First-principles data

Q: What does PBEsol give for a sheet of Pt3SeS5?
A: The lattice parameter a is 3.561 Å, the cell length b is 18.51 Å and the distance between the outermost atomic planes is 2.617 Å.

Task: estimate the GAM result for a neutral native Pt interstitial (Pt_i) in ZrPt5Zn4 (No. 123) (40-atom cell).
Answer: density of states within about 0.4 eV of the Fermi energy 0.360 states/eV per atom

Task: estimate the r2SCAN result for Pt8Te(001) surface (No. 139) (7.9 Å film).
Answer: calculated VBM–CBM gap 0.00 eV

Task: estimate the r2SCAN+D3(BJ)-ATM result for VAlO3(100) surface (No. 11) (9.8 Å film) (remark: not the ground state).
Answer: magnetic moment 0.40 μ_B/atom

Q: What does r2SCAN give for Hg on the B site (Hg_B) (site 1 of 2) in cadmium pyroborate (No. 2) (1 in 8)?
A: The substitutional energy is 7.86 eV.

Task: estimate the DD-r2SCANH result for N on the O site (N_O) (site 3 of 3) in β-lithium phosphate (No. 31) (1 in 16).
Answer: calculated energy gap between occupied and unoccupied states 5.608 eV, total spin moment ms of the cell 1 Bohr magnetons and max. atomic spin moment ms 0.589 Bohr magnetons

Q: What does HSE06 give for Nb5Se4(110) surface (No. 87) (7.0 Å film)?
A: The calculated VBM–CBM gap is 0.00 eV.
Experiment gives bulk Nb5Se4 (I4/m) a band gap of 0 eV (a metal, no gap).

Task: estimate the r2SCAN result for Sc6SnGeS4 (No. 12).
Answer: density 4.192 g/cm³, ⟨dNN⟩ 2.643 Å, lattice parameter a 20.10 Å, cell length b 3.731 Å, length of lattice vector c 6.576 Å and interaxial angle β in the conventional cell 108.8 deg